Ge1 O8 Si3 (Immm, no. 71), +3% biaxial strain in the (010) plane, other dimensions held by DFT-PBEsol → CBM effective mass 0.36 m₀
vacancy-ordered double perovskite cesium hexachlorotellurate, -1.5% uniaxial strain along [110] by PET-MAD-S 1.6 (machine-learned potential) → strain-induced change in total energy 0.442 meV/atom, uniaxial tensile stress (negative in compression) -0.287 GPa
Al1 In1 N6 Sc4 (C2/m, no. 12), +2% uniaxial strain along [001], other dimensions held by PET-OMat-S (machine-learned potential) → strain-induced change in total energy 5.250 meV/atom, uniaxial tensile stress (negative in compression) 7.372 GPa
Bi1 Ca1 Mg2 P1 (P3m1, no. 156), +3.6% biaxial strain in the (11-20) plane, other dimensions held by MACE-MPA-0+D3(BJ) (machine-learned potential) → strain-induced change in total energy 20.52 meV/atom, average in-plane stress (tensile positive) 3.379 GPa
Cd3 Hg2 S1 Se5 Zn1 (P3m1, no. 156) by PET-OMAD-S (machine-learned potential) → C44 13.71 GPa, Voigt-Reuss-Hill Poisson ratio ν_VRH 0.371, longitudinal wave speed cL in a polycrystal 3.388 km s⁻¹, S-wave velocity of the polycrystalline material 1.536 km s⁻¹, Debye temperature from elastic constants 172.2 K
hafnium zirconate (P2_1/m, no. 11), +0.5% uniaxial strain along [100] by DFT (LDA) → CBM effective mass 0.82 m₀
Mo1 Nb2 S8 W1 (Pmm2, no. 25), +1% biaxial strain in the (010) plane by GFN1-xTB (tight binding) (remark: doubtful: it relaxed to a cell whose proportions differ from the given one's by over 8%) → volume 16.7 Å³/atom
Mg1 Mn1 Se2 (P-4m2, no. 115), at 1.5 GPa by DFT-PBE → relative volume change -2.998 %
3C-SiC (F-43m), -1.5% uniaxial strain along [001] by MEAM (force field) → volume 10.3 Å³/atom; vs observed: unstrained SiC (F-43m): volume 10.35 Å³/atom (diffraction)
Al1 As8 Ga7 (P-4m2, no. 115) by DFT-PBEsol → volume 22.7 Å³/atom
S1 Se3 W2, two-dimensional crystal, +2% biaxial strain in its plane by DFT-r2SCAN → calculated minimum direct energy gap 1.472 eV
Se1 Te1 (P6_3mc, no. 186) by optB88-vdW (remark: doubtful: it includes the strain energy of another functional's geometry) → enthalpy of formation 0.37 eV per atom